* chalcopyrite CGSe: CHGNet 0.3.0 (machine-learned potential) volume 22.5 Å³ per atom [measured: volume 21.76 Å³/atom (293 K, diffraction)]
* tetragonal Al2GaP3 (I-4m2): PET-OMAD-S (machine-learned potential) volume 20.3 Å³ per atom
* simple cubic germanium: DFT-PBE volume 19.9 Å³ per atom [measured: Ge (Fd-3m): volume 22.63 Å³/atom (diffraction)]
* monoclinic lutetium orthoniobate (P21): DFT-PBE volume 11.8 Å³ per atom
* monoclinic HgCd4MgSe6 (Cm): SevenNet-0 (machine-learned potential) volume 29.6 Å³ per atom
* TiNbCN (P3m1): DFT-PBEsol volume 10.5 Å³ per atom
* monoclinic copper germanium sulphide (Cc): PET-MAD-S 1.6 (machine-learned potential) volume 18.3 Å³ per atom
* triclinic TiHf2S6 (P-1): vdW-DF-cx volume 20.4 Å³ per atom
* orthorhombic MnV3 (Cmmm): DFT-PBE volume 12.6 Å³ per atom
* AlGa3P4 (P-43m): PET-MAD-S 1.6 (machine-learned potential) volume 20.3 Å³ per atom
* rhombohedral GaIn2ScO6 (R3): DFT (r2SCAN) volume 11.8 Å³ per atom
* rhombohedral SnTiCo2O6 (R3): rigid-ion Morse (force field) volume 11.0 Å³ per atom